CsNO3 (space group P31) | SCAN | volume: 17.3 Å³ per atom [experimental value: volume = 17.70 Å³/atom (diffraction)]
211 MAX phase vanadium aluminum carbide | OFR2 | longitudinal speed of sound: 8.58 km/s | transverse speed of sound: 5.23 km/s | Debye temperature: 755 K [experimental value: longitudinal speed of sound = 7.989 km/s (polycrystal, ultrasonic speeds of sound), transverse speed of sound = 4913 m/s (211 MAX phase), Debye temperature = 696 K (polycrystal, from elastic constants, ultrasonic speeds of sound)]